Within r²SCAN, Si3GeC6 [Cm] ((100)-plane biaxial strain: +0.75%) (remark: without LO-TO splitting) is found to have a highest optical phonon frequency at Γ of 959 cm⁻¹.

In5AlP4As2 [P3m1] ((0001)-plane biaxial strain: +0.8%) was studied in r²SCAN (remark: without LO-TO splitting), where its highest optical phonon frequency at Γ equals 425 cm⁻¹.

InNiF6 [R-3] (-1.5% uniaxial strain along [0001]) was studied in PET-OMat-S (machine-learned potential) (remark: without LO-TO splitting), where its highest optical phonon frequency at Γ equals 611 cm⁻¹.

Tl2LiIrCl6 [I4/m] was studied in r²SCAN (remark: without LO-TO splitting), where its highest optical phonon frequency at Γ equals 332 cm⁻¹.

Within r²SCAN, CoNi5 [P4/mmm] (uniaxial [110] strain of -0.8%) (remark: without LO-TO splitting) is found to have a highest optical phonon frequency at Γ of 296 cm⁻¹.

In experiments on Si3N4 (P63/m), the highest zone-centre phonon is 1047 cm⁻¹ (Raman). Within GGA-PBEsol, beta-Si3N4 [P63/m] (remark: without LO-TO splitting) is found to have a highest optical phonon frequency at Γ of 1040 cm⁻¹.

Within r²SCAN, SnGe5C2 [R3m] (remark: without LO-TO splitting) is found to have a highest optical phonon frequency at Γ of 865 cm⁻¹.

Within HISS, ZnCrF6 [R-3] (remark: without LO-TO splitting) is found to have a highest optical phonon frequency at Γ of 695 cm⁻¹.

Within HSE, Ni3S [Cmcm] (lattice parameters set to Pd3S values) (remark: without LO-TO splitting) is found to have a highest optical phonon frequency at Γ of 339 cm⁻¹.

Within r²SCAN, B2 NiMn (under uniaxial strain of +4.5% in the [111] direction, other dimensions fixed) (remark: without LO-TO splitting) is found to have a highest optical phonon frequency at Γ of 255 cm⁻¹.

Within HSE, BaSr2Mg [Fm-3m] (remark: without LO-TO splitting) is found to have a highest optical phonon frequency at Γ of 111 cm⁻¹.

Within GGA-PBEsol, VRuSi [I4mm] (remark: without LO-TO splitting) is found to have a highest optical phonon frequency at Γ of 395 cm⁻¹.

Within GGA-PBEsol, NiCuAl [Amm2] (remark: without LO-TO splitting) is found to have a highest optical phonon frequency at Γ of 381 cm⁻¹.

Within CHGNet 0.3.0 (machine-learned potential), B5PAsSb3 [R3m] ((10-10)-plane biaxial strain: -0.75%) (remark: without LO-TO splitting) is found to have a highest optical phonon frequency at Γ of 774 cm⁻¹.

Lu2CS [P63/mmc] was studied in HSE (remark: without LO-TO splitting), where its highest optical phonon frequency at Γ equals 579 cm⁻¹.

Within HSE, SrPdF6 [Fm-3m] ((001)-plane biaxial strain: +1%) (remark: without LO-TO splitting) is found to have a highest optical phonon frequency at Γ of 625 cm⁻¹.

BaZnTe2O7 [Ama2] (pressure: 2.5 GPa) was studied in GGA-PBEsol (remark: without LO-TO splitting), where its highest optical phonon frequency at Γ equals 771 cm⁻¹.

CsK2Br3 [P-3m1] was studied in GGA-PBEsol (remark: without LO-TO splitting), where its highest optical phonon frequency at Γ equals 140 cm⁻¹.

Within GGA-PBEsol, Mg6AgGa [I4/mmm] (remark: without LO-TO splitting) is found to have a highest optical phonon frequency at Γ of 243 cm⁻¹.

Be2Hg2ZnS5 [I-4m2] was studied in r²SCAN (remark: without LO-TO splitting), where its highest optical phonon frequency at Γ equals 569 cm⁻¹.

Within rVV10, ScBrI2 [C2/m] (remark: without LO-TO splitting) is found to have a highest optical phonon frequency at Γ of 250 cm⁻¹.

Within GGA-PBEsol, Ba2LiAuAs2 [P-6m2] ((10-10)-plane biaxial strain: +2%) (remark: without LO-TO splitting) is found to have a highest optical phonon frequency at Γ of 354 cm⁻¹.

V2MoO8 [Cmm2] (uniaxial [010] strain of -1.5%) was studied in r²SCAN (remark: without LO-TO splitting), where its highest optical phonon frequency at Γ equals 1020 cm⁻¹.

Within GGA-PBEsol, CsBe4P2As [P4/mmm] (remark: without LO-TO splitting) is found to have a highest optical phonon frequency at Γ of 592 cm⁻¹.

Within rVV10, Cu2VTeS3 [Cm] (+0.75% biaxial strain in the (001) plane) (remark: without LO-TO splitting) is found to have a highest optical phonon frequency at Γ of 444 cm⁻¹.

BaTaNbO6 [Cm] was studied in GGA-PBEsol (remark: without LO-TO splitting), where its highest optical phonon frequency at Γ equals 835 cm⁻¹.

Within r²SCAN, TiAuZnAl [Pmmm] (lattice parameters set to TiAuZnGa values) (remark: without LO-TO splitting) is found to have a highest optical phonon frequency at Γ of 344 cm⁻¹.

YTaC2 [R-3m] was studied in HSE (remark: without LO-TO splitting), where its highest optical phonon frequency at Γ equals 699 cm⁻¹.

Within GGA-PBEsol, MgHgZnS3 [Pmm2] (remark: without LO-TO splitting) is found to have a highest optical phonon frequency at Γ of 380 cm⁻¹.

SnZn4Te5 [Imm2] was studied in r²SCAN (remark: without LO-TO splitting), where its highest optical phonon frequency at Γ equals 187 cm⁻¹.

TeBr3 [Cm] was studied in HSE06+D3 (remark: without LO-TO splitting), where its highest optical phonon frequency at Γ equals 238 cm⁻¹.

Within PET-OMat-S+D3(BJ) (machine-learned potential), TeAsBr [P3m1] (remark: without LO-TO splitting) is found to have a highest optical phonon frequency at Γ of 235 cm⁻¹.